Calculations on LaC2 (space group Fm-3m) with DFT-PBEsol yield a volume of 17.1 Å³ per atom. Measurements on LaC2 (I4/mmm) find a volume of 16.95 Å³/atom (diffraction).
Calculations on Mg3Ni2PdGa3 (space group P-6) with DFT-PBEsol yield a volume of 14.9 Å³ per atom.
Calculations on PbHOBr (space group P63mc) with optB88-vdW yield a volume of 20.7 Å³ per atom.
With r²SCAN+D3(BJ), we obtain for Si2HCl5 (space group P21/c) (at 1 GPa) a volume of 23.7 Å³ per atom.